DFT results

r²SCAN+D3(BJ) gives hexagonal Xe (space group P63/mmc, no. 194) a cell volume per atom of 61 Å³ per atom.

r²SCAN+rVV10 predicts that VMo2C2 (space group R-3m) has a cell volume per atom of 11 Å³ per atom.

DFT (PBEsol) predicts that half-Heusler BiPdEr has a cell volume per atom of 24 Å³ per atom.

r²SCAN+rVV10 gives trigonal LiYbAu2P2 (lithium ytterbium gold phosphide) (space group P-3m1, no. 164) a cell volume per atom of 18 Å³ per atom.

r²SCAN+SOC gives cubic ordered Mg0.25Zn0.75Se (space group P-43m, no. 215) a cell volume per atom of 24 Å³ per atom.

As measured, SiC (P3m1) has a volume of 10.33 Å³/atom (diffraction). DFT (PBEsol) gives 36H-SiC a cell volume per atom of 10 Å³ per atom.

r²SCAN+SOC gives InAt (space group Fm-3m) a cell volume per atom of 44 Å³ per atom.

Measurements on unstrained AgInSe2 (I-42d) find a volume of 27.00 Å³/atom (diffraction). hybrid DFT (HSE06) gives AgInSe2 (space group P42/m) (-1% uniaxial strain along [100]) a cell volume per atom of 38 Å³ per atom.

r²SCAN+D3(BJ) gives orthorhombic Zr4In2AlGa intermetallic (space group Cmmm, no. 65) a cell volume per atom of 20 Å³ per atom.

DFT (r2SCAN) gives cubic MnCo2 intermetallic (space group Fd-3m, no. 227) a cell volume per atom of 12 Å³ per atom.

PET-MAD-S 1.6 (machine-learned potential) gives monoclinic Y2In4O9 (yttrium indium oxide) (space group Cm, no. 8) (under biaxial strain of +1% in the (001) plane) a cell volume per atom of 13 Å³ per atom.

rev-vdW-DF2 gives HfV2SSe5 (space group P3m1) a cell volume per atom of 21 Å³ per atom.

SevenNet-0 (machine-learned potential) predicts that trigonal MnSrTeO6 (space group P312, no. 149) has a cell volume per atom of 14 Å³ per atom.

DFT (r2SCAN) predicts that Hf2Ti2MoIr3 (space group I-4m2) (+1% biaxial strain in the (001) plane) has a cell volume per atom of 16 Å³ per atom.

EAM (force field) predicts that monoclinic Cu3Fe2Co intermetallic (space group Pm, no. 6) (under 6 GPa) (remark: doubtful) has a cell volume per atom of 11 Å³ per atom.

DFT (PBEsol) gives Co5Ni2Si2Ge2 (space group P3m1) (-1% uniaxial strain along [11-20]) a cell volume per atom of 11 Å³ per atom.

AM05 gives Mg2CoAl (space group P63/mmc) a cell volume per atom of 16 Å³ per atom.

PET-OMat-S (machine-learned potential) gives rhombohedral CoPd5 intermetallic (space group R32, no. 155) (under 3 GPa) a cell volume per atom of 14 Å³ per atom.

PET-OMat-S (machine-learned potential) gives hexagonal Sc3Zr3VBi2 intermetallic (space group P-62m, no. 189) a cell volume per atom of 23 Å³ per atom.

hybrid DFT (HSE06) gives RbYbSe2 (space group R-3m) (remark: doubtful: two programs disagree under PBEsol) a cell volume per atom of 30 Å³ per atom.

EAM (force field) predicts that monoclinic FeCo3Pd3 intermetallic (space group Cm, no. 8) has a cell volume per atom of 13 Å³ per atom.

DFT (r2SCAN) gives TiNb3CN3 (space group R3m) a cell volume per atom of 11 Å³ per atom.

rigid-ion Morse (force field) gives triclinic CaSrGe4O10 (space group P1, no. 1) (remark: doubtful) a cell volume per atom of 12 Å³ per atom.

DFT (r2SCAN) gives monoclinic Ga2Al2S5Se (space group C2, no. 5) (under biaxial strain of -0.75% in the (001) plane) a cell volume per atom of 18 Å³ per atom.